{"formula": "t-sodium thiophosphate", "xc": "HSE06+D3", "highest Γ-point phonon frequency including LO-TO splitting [cm⁻¹]": 589}
{"formula": "alpha-zirconium", "sg": "P63/mmc", "expt.": "a = 3.231 Å (α, hP2)", "xc": "rev-vdW-DF2", "lattice constant a [Å]": 3.206, "length of lattice vector c [Å]": 5.140}
{"formula": "ferrosilite (ferrous metasilicate)", "sg": "Pbca", "expt.": "bulk modulus 101 GPa (ferrosilite, 298 K, adiabatic, Voigt-Reuss-Hill average)", "xc": "PBE+U", "K0 [GPa]": 67}
{"formula": "hexagonal hafnium diboride", "xc": "HSEsol", "elastic constant C33 [GPa]": 498, "elastic constant C44 [GPa]": 292, "elastic constant C66 [GPa]": 297}
{"formula": "D022 vanadium trialuminide", "sg": "I4/mmm", "xc": "HSE06 hybrid DFT", "mean atomic volume [Å³ per atom]": 14.4}
{"formula": "rock salt sodium bromide", "expt.": "refractive index 1.613 (long-wavelength limit, n infinity)", "xc": "RPBE", "remark": "of the electrons alone, at long wavelengths", "refr. index": 1.64, "birefringence": 0.000}
{"formula": "CsSc(SeO3)2", "sg": "Pnma", "case": "at the r²SCAN equilibrium geometry", "expt.": "optical gap 5.2 eV (298 K, UV-vis diffuse reflectance)", "xc": "an optimally tuned hybrid with spin-orbit coupling", "theoretical smallest direct band-gap energy Eg,dir [eV]": 7.09}
{"formula": "LuNi", "sg": "Pnma", "xc": "DFT (PBEsol)", "lattice constant a [Å]": 6.828, "cell parameter along the b axis [Å]": 4.012, "length of lattice vector c [Å]": 5.259}
{"formula": "KIn(TeO3)2", "sg": "Pnma", "xc": "BEEF-vdW", "theoretical smallest direct band-gap energy Eg,dir [eV]": 2.98}
{"formula": "L21 Co2MnSi", "expt.": "saturation moment per atom 1.268 μB (L2_1 full Heusler, 4 K, neutron diffraction)", "xc": "rev-vdW-DF2", "net spin moment [μ_B/atom]": 1.25}
{"formula": "celestine (strontium sulfate)", "expt.": "volume 12.78 Å³/atom (diffraction)", "xc": "PET-OMat (a learned potential that was trained on PBE), at its own relaxed structure and not DFT's", "mean atomic volume [Å³ per atom]": 13.4}
{"formula": "C15 TaV2", "sg": "Fd-3m", "expt.": "bulk modulus 194 GPa (C15, 298 K)", "xc": "revPBE+D3", "K0 [GPa]": 218}
{"formula": "La4Cu6MnS10", "sg": "P-1", "case": "at the r²SCAN equilibrium geometry", "xc": "LC-ωPBE", "theoretical smallest direct band-gap energy Eg,dir [eV]": 7.19}
{"formula": "thorianite (thoria)", "expt.": "band gap 5.4 eV (fluorite (cubic), single crystal, spectroscopic ellipsometry)", "xc": "r2SCAN0", "theoretical smallest direct band-gap energy Eg,dir [eV]": 7.28}
{"formula": "cubic perovskite barium iridate", "expt.": "BaIrO3 (9-layer polytype, C2/m): saturation moment per atom 0.006 μB (5 K, magnetisation)", "xc": "optB86b-vdW", "net spin moment [μ_B/atom]": 0.00}
{"formula": "CsCl-type cesium bromide", "sg": "Pm-3m", "expt.": "longitudinal speed of sound 2.464 km/s (CsCl structure, polycrystal, derived from elastic constants and density, VRH average), transverse speed of sound 1.413 km/s (CsCl type, single crystal, 286 K, Hill average of single-crystal constants, ultrasonic pulse), Debye temperature 145 K (single crystal, calorimetric, specific heat at 1.7-20 K)", "xc": "BEEF-vdW", "longitudinal sound speed [km s⁻¹]": 2.20, "transverse sound velocity [km s⁻¹]": 1.25, "θD [K]": 114}
{"formula": "LaPO4", "sg": "P21/c", "case": "on the r2SCAN structure", "expt.": "formation enthalpy -1912.5 kJ/mol (monoclinic, 298 K)", "xc": "RPA", "ΔHf [eV atom⁻¹]": -3.26}
{"formula": "B1 sodium iodide", "expt.": "longitudinal speed of sound 2.731 km/s (NaCl structure, polycrystal, derived from elastic constants and density, VRH average), transverse speed of sound 1.518 km/s (NaCl structure, polycrystal, derived from elastic constants and density, VRH average), Debye temperature 167 K (single crystal, from elastic constants, sound velocities measured down to 4.2 K)", "xc": "revTPSS", "longitudinal sound speed [km s⁻¹]": 2.74, "transverse sound velocity [km s⁻¹]": 1.58, "θD [K]": 160}
{"formula": "antifluorite magnesium germanide", "sg": "Fm-3m", "expt.": "formation enthalpy -115 kJ/mol (CaF2 type (C1), 298 K)", "xc": "OFR2", "ΔHf [eV atom⁻¹]": -0.32}
{"formula": "YNiAl", "sg": "P-62m", "xc": "MACE-MPA-0 (a learned potential that was trained on PBE), at its own relaxed structure and not DFT's", "ΔHf [eV atom⁻¹]": -0.60}
{"formula": "tetragonal magnesium hydride", "expt.": "a = 4.517, c = 3.02 Å (tetragonal)", "xc": "vdW-DF-cx", "lattice constant a [Å]": 4.510, "length of lattice vector c [Å]": 3.024}
{"formula": "caesium metavanadate", "sg": "Pbcm", "xc": "HSEsol", "theoretical smallest direct band-gap energy Eg,dir [eV]": 4.88}
{"formula": "zircon-type yttrium arsenate", "xc": "DFT-LDA", "ΔHf [eV atom⁻¹]": -2.71}
{"formula": "spinel sodium molybdate", "expt.": "volume 13.50 Å³/atom (298 K, diffraction)", "xc": "rev-vdW-DF2", "mean atomic volume [Å³ per atom]": 13.5}
{"formula": "vanadyl molybdate", "sg": "P4/n", "case": "cell and atomic positions from r²SCAN+U+rVV10", "expt.": "band gap 1.6 eV (photoacoustic spectroscopy)", "xc": "G0W0 from HSE06", "theoretical bandgap energy [eV]": 3.63}
{"formula": "GdPd3", "sg": "Pm-3m", "expt.": "formation enthalpy -319 kJ/mol (powder, direct synthesis calorimetry)", "xc": "PBE0", "ΔHf [eV atom⁻¹]": -1.01}
{"formula": "Tl6SI4", "sg": "P4/mnc", "case": "geometry: r2SCAN-rVV10", "expt.": "band gap 2.04 eV", "xc": "mTASK", "theoretical smallest direct band-gap energy Eg,dir [eV]": 3.20}
{"formula": "Ga2Sn2S5", "sg": "Pna21", "case": "at the r²SCAN equilibrium geometry", "xc": "CAM-B3LYP", "theoretical smallest direct band-gap energy Eg,dir [eV]": 4.99}
{"formula": "rock salt strontia", "expt.": "a = 5.16 Å (cubic)", "xc": "DFT (PBEsol)", "lattice constant a [Å]": 5.129}
{"formula": "K3Ta2AsSe11", "sg": "Cc", "case": "geometry: r2SCAN-rVV10", "xc": "r2SCANh", "theoretical smallest direct band-gap energy Eg,dir [eV]": 2.03}
{"formula": "orthorhombic BeSiN2", "sg": "Pna21", "xc": "DFT (PBE)", "ΔHf [eV atom⁻¹]": -1.19}
{"formula": "L12 Cu3Au", "expt.": "C11 190.7 GPa (fcc, single crystal, ordered), C12 138.3 GPa (single crystal); Cu3Au (fcc, Fm-3m): Young's modulus 114.74 GPa (polycrystal)", "xc": "rev-vdW-DF2", "isotropic modulus of rigidity [GPa]": 47.0, "aggregate Young's modulus [GPa]": 127, "isotropic Poisson's ratio": 0.357, "elastic constant C11 [GPa]": 185, "elastic constant C12 [GPa]": 130, "elastic constant C13 [GPa]": 130}